| formula | space group | system | method | result | expt. |
|---|---|---|---|---|---|
| CsRbBr2 (cesium rubidium bromide) | P4/mmm | in the CsRbCl2 lattice | hybrid DFT (HSE06) | calculated electronic band gap 5.84 eV | - |
| β-quartz GeO2 | P6222 | - | PET-MAD-S 1.6 (machine-learned potential) | volume per atom 16.4 Å3/atom | GeO2 (P42/mnm): volume = 9.23 Å³/atom (diffraction) |
| LaZn2Pt3 | Cmmm | +1.6% uniaxial strain along [010], other dimensions held | DFT (PBEsol) | strain-induced change in total energy 2.544 meV atom⁻¹; stress along the uniaxial loading direction (positive for tension) 2.960 GPa | - |
| WMo4 | Fmmm | - | DFT (PBE) | a-axis lattice constant 3.167 Å; lattice constant b 4.484 Å; c-axis lattice parameter 22.37 Å; crystal density 11.87 g cm⁻³; mean nearest-neighbour distance 2.738 Å; minimum distance from W to its nearest neighbors 2.745 Å | - |
| SiSn | P3m1 | at 4 GPa | PET-MAD-S 1.6 (machine-learned potential) | volume per atom 25.6 Å3/atom | - |
| NaLaRu2O6 (sodium lanthanum ruthenium oxide) | P4/mmm | - | DFT (PBE) | formation energy -1.66 eV/atom | - |
| TiNb2CN2 | P3m1 | uniaxially strained by -2.4% along [11-20] | DFT (r2SCAN) | avg. transverse strain εT 0.736 % | - |
| Mn2SeTe | P2/m | +3% uniaxial strain along [001] | DFT (PBEsol) | maximum spin magnetic moment on a single atom 4.268 μ_B | - |